Simulation summary

CdZn5 (P-62m, no. 189) | PBEsol | D(E) averaged from about 0.2 eV below to about 0.2 eV above EF 0.318 states/eV per atom
Sc2CoAl (P4/mmm) | PBEsol+DMFT | max. long-lived d moment (PM state) 0.444 μB | largest instantaneous d-shell moment m_inst 1.485 μB | effective mass enhancement 1.570
BaSn (P4/mmm, no. 123) | LDA (remark: doubtful: it includes the strain energy of another functional's geometry) | E_f -0.63 eV per atom
PdAuIn (I4mm, no. 107), uniaxial ε_[001] = -2.25%, ε⊥ = 0 | WC | D(E) averaged from about 0.2 eV below to about 0.2 eV above EF 0.360 states/eV per atom | average Fermi velocity 10.33 10⁵ m/s
m-ZrO2, [100]–[010] shear strain: +2.25% | HSE06+BSE | refractive index n at 589 nm with electron-hole interaction 2.293 [lab value: unstrained ZrO2 (baddeleyite, P21/c): refractive index 2.2 (at 589 nm)]
Au3In (I4/mmm, no. 139) | PET-MAD-S 1.6 (machine-learned potential) | atomic volume 18.6 Å³ per atom [lab value: Au3In (Pmmn): volume 17.98 Å³/atom (diffraction)]
TaSSe (R3m, no. 160) | rev-vdW-DF2 | theoretical band gap Eg 0.00 eV [lab value: TaSSe (1T, P-3m1): band gap 0 eV (a metal, no gap)]
TiNi4Ag (F-43m, no. 216), under 10 GPa | vdW-DF3-opt2 | atomic volume 11.7 Å³ per atom
K2CaBr4 (I4/mmm) | PBEsol | lowest zone-center optical phonon frequency (negative if imaginary) -35.67 cm^-1 | relative permittivity εr (electronic contribution, averaged over directions) 2.769 | static refractive index n(0) averaged over directions 1.664 | birefringence (ne − no) -0.005
MgSc2Se2Te2 (C2) | HSE06 | theoretical band gap Eg 2.25 eV
CdIn2HfO6 (P-6m2, no. 187) | HSE06 | D(E) averaged from about 0.2 eV below to about 0.2 eV above EF 0.082 states/eV per atom
VGeO4 (Cmmm) | HSE06 | largest local spin magnetic moment μ_spin 0.844 μB
CaSnC2O6 (R-3, no. 148), ε_biax = +3% in the (0001) plane, all other strains zero | MGGAC (remark: doubtful) | CBM effective mass 1.30 m0
VMnFeIn (F-43m) | MS-PBEl (remark: doubtful) | D(E) averaged from about 0.2 eV below to about 0.2 eV above EF 0.904 states/eV per atom | average Fermi velocity 2.242 10⁵ m/s | spin polarization around the Fermi energy -40.42 % | largest local spin magnetic moment μ_spin 3.599 μB
TiFe2Ga (Fm-3m, no. 225), biaxial ε∥ = +1.5%, (001) plane | r²SCAN (remark: doubtful) | density 7.124 g/cm3 | average nearest-neighbor distance 2.591 Å | minimum first-shell coordination distance d_min of Ti 2.591 Å | distance from Ti to its farthest first-shell neighbor 2.591 Å | strain along the (001) plane normal 4.048 %
SeO2Br2 (P4/mmm, no. 123), lattice parameters set to TeO2Br2 values | mBEEF | D(E) averaged from about 0.2 eV below to about 0.2 eV above EF 0.690 states/eV per atom
TiWMoCo (Imm2), +0.5% uniaxial strain along [010] | PBEsol | lattice parameter a 3.120 Å | length of lattice vector b 4.274 Å | cell length c 8.573 Å | density 11.23 g/cm3 | average nearest-neighbor distance 2.635 Å | minimum first-shell coordination distance d_min of W 2.627 Å
HfSnPt2Te8 (C2/m, no. 12) | r²SCAN+rVV10 | density 8.325 g/cm3 | average nearest-neighbor distance 2.795 Å | lattice parameter a 24.63 Å | length of lattice vector b 4.027 Å | cell length c 7.159 Å | lattice parameter β (conventional cell) 106.3 degrees
Mg2SnZnO4 (P2/m), at 16 GPa | r²SCAN | atomic volume 10.3 Å³ per atom
Sr2Rh2Ni (Immm, no. 71) | r²SCAN | D(E) averaged from about 0.2 eV below to about 0.2 eV above EF 0.842 states/eV per atom
Cu4Rh2NiAl7 (C2/m, no. 12) | HSE06 | atomic volume 13.0 Å³ per atom
V2Fe3Al (P4/mmm, no. 123) | PET-OMat-S (machine-learned potential) | arithmetic mean of the Voigt and Reuss shear moduli 92.08 GPa | VRH-averaged elastic modulus E 237.1 GPa | C11 285.9 GPa | C12 141.9 GPa | C13 128.7 GPa | C33 300.4 GPa
tetragonal SrZrO3 (I4/mcm) | HSE06 | theoretical band gap Eg 5.24 eV
Fe3Ni7 (C2/m, no. 12) | HSE06 | magnetization M 1.54 μB/atom [lab value: Fe0.3Ni0.7 (alloy, Fm-3m): saturation moment per atom 1.26 μB (magnetisation)]
SrGeF6 (Fm-3m, no. 225) | HSE06 | E_f -3.21 eV per atom
InGaCl6 (C2, no. 5) | LDA | E_f -1.31 eV per atom
WS3 (Pbcn, no. 60), under 1 GPa | HSE06+D3(BJ) | theoretical band gap Eg 1.29 eV
Be2STe (I-42d, no. 122) | evGW0@r²SCAN | theoretical band gap Eg 3.53 eV
NiCu3Al3 (R3m, no. 160) | EAM (force field) (remark: doubtful: it relaxed to a cell whose proportions differ from the given one's by over 8%) | bulk modulus B0 84 GPa
Ca2AuO2I (R-3m), -0.75% biaxial strain in the (10-10) plane | PET-MAD-S 1.6+D3(BJ) (machine-learned potential) | atomic volume 20.9 Å³ per atom
C10H12N2 (P21/c, no. 14), under 1.5 GPa | r²SCAN+D3(BJ) | reciprocal of the direction-averaged inverse hole effective mass 1.579 m0
TlKIn2O2 (Cm, no. 8) | optB88-vdW | atomic volume 23.0 Å³ per atom